Simulation summary

PBE gives 2H-Si a volume of 20.4 Å³/atom. Measurements on Si (Fd-3m) find a volume of 20.02 Å³/atom (diffraction).

MACE-MPA-0 (machine-learned potential) gives InBPSb (R3m) (at 3 GPa) a K_0 of 85 GPa.

r²SCAN predicts that Sn3Si4C5Ge2 (Cm) has a ΔH_f of 0.38 eV/atom.

HSE06@PBE gives ordered Sn0.25Ge0.75O2 (C2) (on the lattice of SnSi3O8) a calculated bandgap energy of 4.59 eV.